DFT results

We ran r2SCAN on intermetallic CaScPd2 (P4/mmm, no. 123) and found that its volume is 19.7 Å3/atom.
We ran r2SCAN on Zr2RhPd (Pmc21) and found that its volume is 18.5 Å3/atom.
When Ag2AsCl5 (P1, no. 1) is calculated with r2SCAN+rVV10, the volume is 24.4 Å3/atom.
When intermetallic BaRhPdAl5 (Imm2, no. 44) is calculated with r2SCAN, the volume is 19.8 Å3/atom.
We ran r2SCAN+rVV10 on Tl5Hg2I4Br5 (I4/mcm, no. 140) and found that its volume is 34.4 Å3/atom. In the lab, it shows a volume of 34.62 Å³/atom (293 K, diffraction).
We ran r2SCAN on niobium iron boride (NbFeB) (Pmma, no. 51) and found that its volume is 11.2 Å3/atom. In experiments on NbFeB (P-62m), the volume is 11.22 Å³/atom (diffraction).
We ran r2SCAN+U on copper cobalt gallium fluoride (CuCoGaF6) (P-31c, no. 163) and found that its volume is 12.0 Å3/atom.
When rubidium neptunium selenide (Rb2NpSe3) (C2/m, no. 12) is calculated with r2SCAN+rVV10, the volume is 33.0 Å3/atom.
We ran r2SCAN on intermetallic MgGa6Sn (Amm2, no. 38) and found that its volume is 19.4 Å3/atom.
When intermetallic Mg2Pt2Zn3 (C2/m, no. 12) is calculated with r2SCAN, the volume is 16.5 Å3/atom.
When Sr2YBiO6 (Pn-3) is calculated with r2SCAN, the volume is 15.0 Å3/atom.
We ran r2SCAN on intermetallic SrMgPd2Zn (I-4m2, no. 119) and found that its volume is 20.8 Å3/atom.
When intermetallic LaNi2Zn4 (P4_2/mnm, no. 136) is calculated with r2SCAN, the volume is 15.7 Å3/atom.
When intermetallic NiAu5 (C2/m, no. 12) is calculated with r2SCAN, the volume is 16.5 Å3/atom.
We ran r2SCAN on K4IrO6 (R-3c) and found that its volume is 16.9 Å3/atom.
When potassium indium telluride (K2In2Te3) (C2/m, no. 12) is calculated with r2SCAN+rVV10, the volume is 37.2 Å3/atom.
When TlHg6Se4Br5 (I4/m, no. 87) is calculated with r2SCAN+rVV10, the volume is 28.8 Å3/atom.
When Tl3PmHo2Se6 (C2/m) is calculated with r2SCAN+rVV10, the volume is 28.7 Å3/atom.
We ran r2SCAN on chromium manganese aluminum boride (CrMn2AlB4) (Pmmm, no. 47) and found that its volume is 9.0 Å3/atom.
We ran r2SCAN on intermetallic Rh2IrZn5 (I4/mmm, no. 139) and found that its volume is 13.4 Å3/atom.
When strontium platinum antimonide (Sr3Pt4Sb4) (Immm, no. 71) is calculated with r2SCAN+rVV10, the volume is 25.1 Å3/atom.
We ran r2SCAN on intermetallic TaVCo2Sn2 (Pm, no. 6) and found that its volume is 16.6 Å3/atom.
When intermetallic Hf2Ir2Al (Immm, no. 71) is calculated with r2SCAN, the volume is 17.7 Å3/atom.
We ran r2SCAN+rVV10 on C11H12N4 (C2/c, no. 15) and found that its volume is 9.1 Å3/atom.